Calculated properties

formula, symmetry, system, theory, remark, result, observed
beta-tungsten monoboride, Cmcm, "phosphorus substitutional on boron, 12.5% P doping", DFT-PBEsol, -, electronic density of states near the Fermi level (within about 0.4 eV) 0.373 states/eV per atom, -
AuAlS2, P2/c, "(110) surface, 9.4 Å film", DFT (LDA), -, valence band maximum below the vacuum level 5.8 eV, -
orthorhombic Cu3AsS4, -, "boron substitutional on arsenic, site fraction 1/4", DFT-r2SCAN, -, a 7.259 angstrom; length of lattice vector b 6.327 angstrom; lattice constant c 6.078 angstrom; mean dopant–neighbour distance over the 4 closest atoms 1.955 angstrom; per-atom volume change ΔV/V_0 -3.590 %, -
AlCoFe4, P4/mmm, -, DFT-PBEsol, -, net spin moment 1.4 μB/atom, -
AlV4C2P, P-6m2, -, OFR2, doubtful: it includes the strain energy of another functional's geometry, formation energy -0.7 eV atom⁻¹, -
SrCu2O3, Cmmm, "C substituting for O (6-fold site), 16.7% C", DFT (LDA), -, electronic density of states near the Fermi level (within about 0.4 eV) 0.476 states/eV per atom, -
ScNbO4, Pnc2, -, DFT-HSE06, -, photon energy at which the absorption coefficient reaches 10 μm⁻¹ 5.205 eV; reflectance at 589 nm 14.25 %; index of refraction n for 589 nm light 2.213; extinction coefficient κ (λ = 589 nm) 0.000; index of refraction n for 193 nm light 2.833; extinction coefficient κ (λ = 193 nm) 1.211, -
LuSBr, Pmmn, "phosphorus substitutional on sulfur, site fraction 1/8", r²SCAN+D3(BJ), -, calculated largest gap near E_F 1.916 eV; calculated energy gap between occupied and unoccupied states 0.673 eV, -
HgTe (mercuric telluride), Cm, -, DFT-r2SCAN, -, average volume per atom 36 Å³ per atom, HgTe (F-43m): volume 33.50 Å³/atom (diffraction)
PtFeCaSr3O8, Amm2, -, DFT-PBEsol, -, formation energy -2.2 eV atom⁻¹, -
Mo2Ti2N3, I4/mmm, -, DFT-r2SCAN, -, a 4.230 angstrom; lattice constant c 8.358 angstrom; ρ 7.321 g/cm^3; ⟨d_NN⟩ 2.091 angstrom; minimum atomic pair distance r_min 2.089 angstrom, -
HfZrCr4, F-43m, "neutral Zr-on-Hf antisite, 24-atom cell", r²SCAN-L, -, electronic density of states near the Fermi level (within about 0.4 eV) 0.816 states/eV per atom, -
fluorite-type PtSn2, Fm-3m, "Zr substituting for Sn, 1 in 16", DFT-r2SCAN, -, a 6.473 angstrom; mean dopant–neighbour distance over the 4 closest atoms 2.730 angstrom; per-atom volume change ΔV/V_0 -0.343 %, -
HgAgRbSe2 (0 1 0) surface, C2/m, 4.4 Å slab, HSEsol, -, electron affinity (EA) 2.7 eV, -
chalcopyrite MgSiAs2, I-42d, "Cu substituting for Si, 1 in 10", N12, -, substitutional energy 2.4 eV, -
tetradymite-type Sb2SeTe2, -, "gold substitutional on antimony, site fraction 1/14", r²SCAN+rVV10, -, substitutional energy 1.2 eV, -
Ga2MnS2Se2, P1, "neutral antisite selenium on the sulfur sublattice (site 1 of 2), 35-atom host supercell", DFT-HSE06, -, calculated largest gap near E_F 2.770 eV; calculated energy gap between occupied and unoccupied states 2.770 eV; total magnetization of the cell 25 μB; maximum atom-resolved spin moment 4.489 μB, -
NaAg2PS4, I-42m, -, PET-OMat-S (machine-learned potential), -, average volume per atom 23 Å³ per atom, -
AlNbZrC, P63mc, "gallium substitutional on aluminum, site fraction 1/8", r²SCAN+SOC, -, substitutional energy -0.1 eV, -
Sr3YPd8, Cm, "neutral Pd vacancy (site 3 of 4), 36-atom cell, from the pure elements", DFT-PBEsol, -, formation energy 2.0 eV, -
Ni9Nb2La, C2/m, "neutral niobium vacancy defect, 36-atom host supercell", DFT-PBEsol, -, electronic density of states near the Fermi level (within about 0.4 eV) 1.116 states/eV per atom, -
Ti4C2O (0 0 1) surface, C2/m, 4.6 Å slab, BEEF-vdW, -, E_vac − E_F 4.8 eV, -
TiHfCN, P4mm, "Zr substituting for Ti (next to 5 C and 1 N), 1 in 12", DFT-PBEsol, -, substitutional energy 0.0 eV, -
CaSr2Ba3, Cmmm, "neutral native strontium interstitial, 24-atom supercell, elemental reference states", MACE-MPA-0 (machine-learned potential), -, formation energy 1.1 eV, -
AlAg2, P2/m, "magnesium substitutional on silver (next to 10 Ag and 2 Al), site fraction 1/16", DFT-PBEsol, -, electronic density of states near the Fermi level (within about 0.4 eV) 0.260 states/eV per atom, -
PtIr5 (1 0 0) surface, Cmmm, 7.7 Å slab, SevenNet-0 (machine-learned potential), -, E_surf 2.4 J/m^2, -
Hf3Te2, I4/mmm, -, SevenNet-0 (machine-learned potential), doubtful: it includes the strain energy of another functional's geometry, formation energy -0.6 eV atom⁻¹, -
4Hb-TaSe2, P63/mmc, "Ti substituting for Ta (site 2 of 2), 1 in 12", r²SCAN+D3(BJ), doubtful, total magnetization of the cell 4.575 μB, -
Fe2MgBa3O9, P-3m1, "manganese substitutional on iron, site fraction 1/6", DFT-PBEsol, -, total magnetization of the cell 1 μB; maximum atom-resolved spin moment 2.095 μB, -
CuAu8 (0 0 1) surface, I4/mmm, 5.9 Å slab, DFT-PBEsol, -, E_vac − E_F 5.1 eV, -
PdTi2Si2, P4/mbm, -, DFT (LDA), -, calculated VBM–CBM gap 0.0 eV, -
perovskite barium tin oxide, -, "gadolinium substitutional on barium, 25% Gd doping", DSH, -, calculated largest gap near E_F 2.851 eV; calculated energy gap between occupied and unoccupied states 0.000 eV, "BaSnO3 (cubic perovskite, Pm-3m): band gap 2.99 eV (single crystal, 298 K, indirect, melt-grown, undoped, optical absorption)"